Simulation summary

compound  space group  case  method  remark  result  experiment
Cs₂Sn₂Se₂S₃  P4̄3m  -  DFT-r2SCAN  -  total magnetic moment per atom 0.00 μB/atom  -
eta-Nb₃Ni₂Si  -  compare: mixture  RPBE  -  DFT-RPBE band gap energy E_g 0.00 eV  -
BaVCl₃  P2₁/m  -  r²SCAN+U  -  heat of formation -1.92 eV per atom  -
ScFe₂Ga  Fm3̄m  -  DFT-PBE  -  site magnetic moment (max.) 1.51 μ_B; μ_0M_s 0.00 T; magnitude of the spin polarization at the Fermi level 0.0 %; magnetic energy difference ΔE = E_other − E_FM (lowest-energy other order) -1 meV per magnetic atom  -
Be₂BPS₆  C2  -  HSEsol  -  computed band gap 2.40 eV  -
alpha-BiB₃O₆  -  -  DFT-PBE  -  V/N 12.4 Å³/atom  volume 11.13 Å³/atom (diffraction)
BaBe2Sb2  P-3m1  -  DFT-r2SCAN  -  total magnetic moment per atom 0.00 μB/atom  -
Cu3(OH)2F4  P21/c  -  a study of an altermagnet's splitting in HSE06 (with r²SCAN's k-mesh correction)  from a coarse k-mesh  average altermagnetic splitting ⟨ΔE⟩ from HSE06 0.058 eV  -
POBr₃  Pnma  -  r²SCAN+D4  -  lattice energy (E_latt) 59.5 kJ mol⁻¹; crystal lattice energy with the vdW correction omitted 28.2 kJ mol⁻¹  -
Rb₂ZrF₆  P3̄m1  -  r²SCAN+U  -  computed smallest direct gap 7.61 eV  -
NbNiB  Cmcm  -  DFT-r2SCAN  -  V/N 11.1 Å³/atom  volume 11.41 Å³/atom (diffraction)
BaAgSb  P63/mmc  -  HSEsol  -  computed smallest direct gap 1.04 eV; computed E_gap with SO coupling 0.25 eV; density 6.63 g/cm³; formation energy with respect to competing phases -133 meV/atom  -
Sr(OH)₂  Imm2  -  r²SCAN+rVV10  -  heat of formation -1.86 eV per atom  Sr(OH)2 (Pnma): formation enthalpy -959 kJ/mol (298 K)
Pb₂La₂O₇  Cmc2₁  -  DFT-r2SCAN  -  ε_∞ (r2SCAN) 5.55  -
BaS₃  P4̄2₁m  start: r²SCAN  G₀W₀@r²SCAN  -  minimum direct G0W0 band gap (r2SCAN starting point) 3.02 eV; smallest vertical gap minus band gap by single-shot GW on r2SCAN orbitals 0.00 eV  BaS3 (P-421m): optical gap 2.6 eV (give or take 0.1, at room temperature, from a Tauc plot of transmittance, on a polycrystalline film)
Mn₂FeReO₆  P1  -  r²SCAN+U  -  total magnetic moment per atom 0.00 μB/atom  Mn2FeReO6 (P21/c): saturation moment per atom 0.5 μB (magnetisation)
NaCo₂S₂  P3̄m1  -  DFT-r2SCAN  -  V/N 16.8 Å³/atom  -
K₂O₂  Immm  -  G₀W₀@r²SCAN, before the exciton  -  computed G₀W₀ quasiparticle gap (excitonic effects neglected) 5.24 eV  -
Cs2Rb2KF5  P42/m  -  DFT-r2SCAN  -  V/N 23.6 Å³/atom  -
KRuO₃  Pm3̄m  -  DFT-r2SCAN  -  computed band gap 0.27 eV  -
BaSrP2Se6  P21  -  r²SCAN+rVV10  -  heat of formation -1.18 eV per atom  -
SrGeOS2  P212121  -  r²SCAN+rVV10  -  total magnetic moment per atom 0.00 μB/atom  -
Ca3Ac2Ta2N6  I4/mmm  -  DFT-r2SCAN  -  heat of formation -1.24 eV per atom  -
Ba₂HfS₄  I4/mmm  -  r²SCAN+D3  -  computed band gap 1.16 eV  -